crystal & space group & case & observed & functional & volume [Å³/atom] \\
\hline
magnesium carbodiimide & R-3m & +2.25% biaxial strain in the (0001) plane & - & PBEsol & 11.3 \\
Al3B3P4As2 & P3m1 & - & - & LDA & 16.2 \\
Cu2Sb-type manganese aluminum germanide & - & +2% biaxial strain in the (110) plane & unstrained MnAlGe (P4/nmm): volume = 15.15 Å³/atom (diffraction) & MACE-MPA-0 (machine-learned potential) & 15.0 \\
AuGaSe$_{2}$ & P4$_{2}$/m & +2% biaxial strain in the (110) plane & - & PET-OMat-S (machine-learned potential) & 35.2 \\
BaMgAg$_{2}$ & R-3m & - & - & HSE03 & 29.3 \\
ScAlGa & I4/mmm & - & - & PBEsol & 17.9 \\
CaYC4 & Cmmm & - & - & optB88-vdW & 14.6 \\
TiV$_{2}$Ru & Immm & - & - & HSE12s & 13.6 \\
HgP2 & Pna21 & - & - & PET-OMat-S+D3(BJ) (machine-learned potential) & 22.8 \\
WRuCo$_{2}$ & I-4m2 & - & - & r2SCAN & 12.7 \\
HfW2N2 & Immm & - & - & HISS+SOC & 11.7 \\
CrWMo$_{2}$Pt$_{8}$ & I4/mmm & - & - & HSE06 & 14.9 \\
Zn$_{3}$AlO$_{4}$ & I-42m & - & - & SevenNet-0 (machine-learned potential) & 12.6 \\
Zn$_{2}$PbO$_{4}$ & Fd-3m & - & - & r²SCAN+rVV10 & 12.0 \\
Y$_{3}$Au$_{2}$Ga & P4/mmm & +0.75% uniaxial strain along [100] & - & PBEsol & 22.3 \\
LaGaSiN & P4/nmm & - & - & r2SCAN & 17.9 \\
A15 Mo$_{3}$Sn & Pm-3n & +1.6% biaxial strain in the (110) plane & - & TM & 16.7 \\
In5GaAl2O12 & P1 & +3% biaxial strain in the (100) plane & - & PBEsol & 11.8 \\
Na$_{2}$SnCd$_{2}$Te$_{4}$ & C2/m & - & - & PET-OMat-S (machine-learned potential) & 33.2 \\
CoPt$_{5}$ & P4/mmm & - & - & MACE-MPA-0 (machine-learned potential) & 15.0 \\
BaAlAu$_{2}$Zn & I-4m2 & - & - & HSE06 & 23.3 \\
Hf2Ta2Al3 & P6/mmm & - & - & PBEsol & 17.4 \\
Mo2RhNi & P4/mmm & - & - & rMS-RPBEl & 13.7 \\
RhPtGe & F-43m & - & - & HSE06 & 15.7 \\